Task: estimate the HSE03 result for a nanosheet of BiSb2GaTe6 (space group Cm) (number of layers: 2).
Answer: electron affinity 4.31 eV

Q: What does N12-SX give for a nanosheet of ZrSe2 (space group R-3m) (number of layers: 4)?
A: The electron affinity is 4.96 eV.
As measured, ZrSe2 (P-3m1) has an electron affinity of 5.02 eV ((001) face, photoemission threshold minus known band gap).

Task: estimate the HSEsol result for a (11-20)-oriented SnAgCsCl6 surface (space group P312) (6.8 Å thick).
Answer: electron affinity 4.61 eV

Task: estimate the HSE06 result for a (11-20)-oriented AlCaAsO surface (space group P6_3mc) (3.9 Å thick).
Answer: electron affinity 2.30 eV

Task: estimate the r2SCAN result for a (101)-oriented Ga2Sr3O6 surface (space group I4/mmm) (7.6 Å thick).
Answer: electron affinity 3.06 eV

Task: estimate the HSE06 result for a Sc atom occupying an Y lattice site in a sheet of Y2CI2 (site fraction 1/14).
Answer: electron affinity 4.40 eV

Task: estimate the r2SCAN+D4 result for a nanosheet of Cd2MgCl6 (space group C2/m) (number of layers: 3).
Answer: electron affinity 3.72 eV

Task: estimate the LDA result for a (110)-oriented Al2SiTe surface (space group I-42d) (10.5 Å thick).
Answer: electron affinity 4.63 eV

Task: estimate the r2SCAN+D3(BJ)-ATM result for a (11-20)-oriented Zn2RbCsP2 surface (space group P-3m1) (10.2 Å thick).
Answer: electron affinity 1.90 eV

Task: estimate the TASK result for a (11-20)-oriented HfCuNS surface (space group R-3m) (9.0 Å thick).
Answer: electron affinity 3.35 eV

Q: What does SCAN+rVV10 give for a (101)-oriented Ag2TeI4 surface (space group I4/m) (11.0 Å thick)?
A: The electron affinity is 3.98 eV.

Q: What does HSEsol+SOC give for a nanosheet of MoW4S7Se3 (space group Cm) (1-layer) (remark: doubtful)?
A: The electron affinity is 3.88 eV.

Task: estimate the PBEsol+D3 result for a sheet of CuBiSeTe.
Answer: electron affinity 4.74 eV

Task: estimate the HSE06+D3 result for a nanosheet of Y2CBr2 (space group R-3m) (1-layer).
Answer: electron affinity 4.55 eV

Task: estimate the HSE06 result for a (010)-oriented AuNaSe2 surface (space group P2_1/c) (4.2 Å thick).
Answer: electron affinity 3.22 eV

Task: estimate the r2SCAN result for a P atom occupying a Se lattice site (site 3 of 4) in a sheet of PtVSe4 (12.5% P-doped).
Answer: electron affinity 4.87 eV

Task: estimate the HSEsol+SOC result for the (010) surface of CdGeN2 (space group Pna21) (3.4 Å film).
Answer: electron affinity 3.83 eV

Task: estimate the HSE06 result for a neutral Se vacancy (site 2 of 3) in a sheet of Pt2Hf2S3Se5 (36-atom host supercell) (remark: doubtful).
Answer: electron affinity 4.69 eV

Task: estimate the r2SCAN result for a (010)-oriented Ag2GeS3 surface (space group Cc) (18.1 Å thick).
Answer: electron affinity 4.74 eV

Task: estimate the HISS result for a (001)-oriented K2SbBr5 surface (space group C2) (15.7 Å thick).
Answer: electron affinity 3.92 eV

Task: estimate the HISS result for a (110)-oriented HgCd3Se4 surface (space group Pmn2_1) (11.3 Å thick).
Answer: electron affinity 4.28 eV

Task: estimate the PBEsol result for a (100)-oriented Cu2SiTe3 surface (space group Imm2) (4.2 Å thick).
Answer: electron affinity 3.96 eV

Q: What does HSE06+D3(BJ) give for a nanosheet of ZrSHBr (space group R3m) (number of layers: 2) (remark: doubtful)?
A: The electron affinity is 5.88 eV.

Q: What does r2SCAN give for a (100)-oriented Ga4InP5 surface (space group I-4m2) (3.9 Å thick)?
A: The electron affinity is 3.62 eV.